Computed values

Ta2O5 (Pmmn) by rVV10 (remark: doubtful) -> cell volume per atom 14.2 Å³/atom; vs measured: Ta2O5 (Pmmm): volume 12.73 Å³/atom (diffraction)